DFT results

PBE predicts that a neutral Si vacancy (site 1 of 2) in GeSi5N8 (I-4) (28-atom cell) (remark: doubtful) has a maximum spin magnetic moment on a single atom of 0.256 μ_B.

r2SCAN gives post-perovskite calcium iridate (remark: doubtful) a maximum spin magnetic moment on a single atom of 0.431 μ_B.

r2SCAN predicts that a N-for-O substitution (NO) (next to 1 Hf and 2 Zr) in HfO8TiZr2 (C222, No. 21) (4.17% N doping) (remark: doubtful) has a maximum spin magnetic moment on a single atom of 0.536 μ_B.

rev-vdW-DF2 gives CdCl2-type NiI2 (R-3m) a maximum spin magnetic moment on a single atom of 1.151 μ_B. In experiments on NiI2 (R-3m), the ordered moment is 1.6 μB (for Ni, at 4.2 K).

r2SCAN+D3(BJ) predicts that a Bi-for-Si substitution (BiSi) in 2H-carborundum (1 out of 18) has a maximum spin magnetic moment on a single atom of 0.082 μ_B.

PBE predicts that LiCo2O4 (P2/m) has a maximum spin magnetic moment on a single atom of 0.442 μ_B.

HSE06 predicts that an isolated sheet of chromium thiobromide (Pmmn, No. 59) (layer count 2) has a maximum spin magnetic moment on a single atom of 3.104 μ_B.

WC gives MoO6TaV2 (R3, No. 146) (remark: doubtful) a maximum spin magnetic moment on a single atom of 1.781 μ_B.

PBE+U gives an isolated sheet of Bi2MnTe4 (R-3m, No. 166) (layer count 2) a maximum spin magnetic moment on a single atom of 4.496 μ_B.

PW91 gives a thin (0001)-oriented layer of metallic silver (ca. 14 Å thick, outermost silver exchanged for iron) (remark: doubtful) a maximum spin magnetic moment on a single atom of 2.995 μ_B.

PBE gives IrNa4O6Ru (C2, No. 5) a maximum spin magnetic moment on a single atom of 1.537 μ_B and an energy of mixing ΔE_mix (reference states: Na2IrO3 and Na2RuO3, both in space group C2/m) of -10.62 meV/atom.

rev-vdW-DF2 predicts that CdCl2-type nickelous chloride has a maximum spin magnetic moment on a single atom of 1.422 μ_B. Experiment gives it an ordered moment of 2.11 μB (CdCl2 type, for Ni).